B₃N₂As [#156], at the lattice parameters of B₃N₂P | r²SCAN (remark: without LO-TO splitting) | highest phonon wavenumber at q = 0 (without LO–TO splitting) 1133 cm-1
chromium monogermanide [#198], under biaxial strain of +1.5% in the (001) plane | r²SCAN (remark: without LO-TO splitting) | highest phonon wavenumber at q = 0 (without LO–TO splitting) 298 cm-1
TiRh₅ [#65], uniaxial strain ε = +1% along [001] | HSE (remark: without LO-TO splitting) | highest phonon wavenumber at q = 0 (without LO–TO splitting) 269 cm-1
Sb2O2Te [I4/mmm] | GGA-PBEsol (remark: without LO-TO splitting) | highest phonon wavenumber at q = 0 (without LO–TO splitting) 372 cm-1
YInSe₂ [#160] | r²SCAN (remark: without LO-TO splitting) | highest phonon wavenumber at q = 0 (without LO–TO splitting) 197 cm-1
Sr₅MgS₆ [#12], uniaxial strain ε = +2.4% along [010] | r²SCAN (remark: without LO-TO splitting) | highest phonon wavenumber at q = 0 (without LO–TO splitting) 262 cm-1
Mg4LaCd [P4/mmm] | MACE-MPA-0 (machine-learned potential) (remark: without LO-TO splitting) | highest phonon wavenumber at q = 0 (without LO–TO splitting) 193 cm-1
BiSbSe₃ [#160], at 3 gigapascals | r²SCAN+D3(BJ) (remark: without LO-TO splitting) | highest phonon wavenumber at q = 0 (without LO–TO splitting) 207 cm-1
Nb₄ZnGeC₂ [#187] | GGA-PBEsol (remark: without LO-TO splitting) | highest phonon wavenumber at q = 0 (without LO–TO splitting) 652 cm-1
LaHfIr₂ [#123] | PET-OMat-S (machine-learned potential) (remark: without LO-TO splitting) | highest phonon wavenumber at q = 0 (without LO–TO splitting) 177 cm-1
InSnS₃ [#162] | DFT-LDA (remark: without LO-TO splitting) | highest phonon wavenumber at q = 0 (without LO–TO splitting) 339 cm-1
cubic Th3P4-type titanium(IV) nitride | GGA-PBEsol (remark: without LO-TO splitting) | highest phonon wavenumber at q = 0 (without LO–TO splitting) 696 cm-1
Au₂AgZn [#123], at 12 gigapascals | HISS (remark: without LO-TO splitting) | highest phonon wavenumber at q = 0 (without LO–TO splitting) 203 cm-1
CaAgZn₂Al [#44] | MACE-MPA-0 (machine-learned potential) (remark: without LO-TO splitting) | highest phonon wavenumber at q = 0 (without LO–TO splitting) 212 cm-1
WTiSiC₃ [#156] | GGA-PBEsol (remark: without LO-TO splitting) | highest phonon wavenumber at q = 0 (without LO–TO splitting) 782 cm-1
Cu₂CdSiSe₂Te₂ [#5] | GGA-PBEsol (remark: without LO-TO splitting) | highest phonon wavenumber at q = 0 (without LO–TO splitting) 378 cm-1
Ag₂InBS₄ [#82], under biaxial strain of +3% in the (001) plane | r²SCAN+D3(BJ) (remark: without LO-TO splitting) | highest phonon wavenumber at q = 0 (without LO–TO splitting) 602 cm-1
NbPt [#38], uniaxial strain ε = +1% along [001] | HSE (remark: without LO-TO splitting) | highest phonon wavenumber at q = 0 (without LO–TO splitting) 212 cm-1
BeZn₂SeTe₂ [#156] | GGA-PBEsol (remark: without LO-TO splitting) | highest phonon wavenumber at q = 0 (without LO–TO splitting) 514 cm-1
1T-VS2 [P-3m1] | HSE06+D3(BJ) (remark: without LO-TO splitting) | highest phonon wavenumber at q = 0 (without LO–TO splitting) 443 cm-1; vs measured: highest zone-centre phonon = 390 cm⁻¹ (powder, 5 K, far-infrared absorption in a CsI pellet)
Mg2Zn3S4Se [R3m] | r²SCAN (remark: without LO-TO splitting) | highest phonon wavenumber at q = 0 (without LO–TO splitting) 400 cm-1
Li2AuInCl6 [R3] | r²SCAN (remark: without LO-TO splitting) | highest phonon wavenumber at q = 0 (without LO–TO splitting) 277 cm-1
TaAu5 [C2/m], at 12 GPa | EAM (force field) (remark: doubtful: it relaxed to a cell whose proportions differ from the given one's by over 8%; without LO-TO splitting) | highest phonon wavenumber at q = 0 (without LO–TO splitting) 150 cm-1
magnesium telluride [#166] | HSE06+D3(BJ) (remark: without LO-TO splitting) | highest phonon wavenumber at q = 0 (without LO–TO splitting) 273 cm-1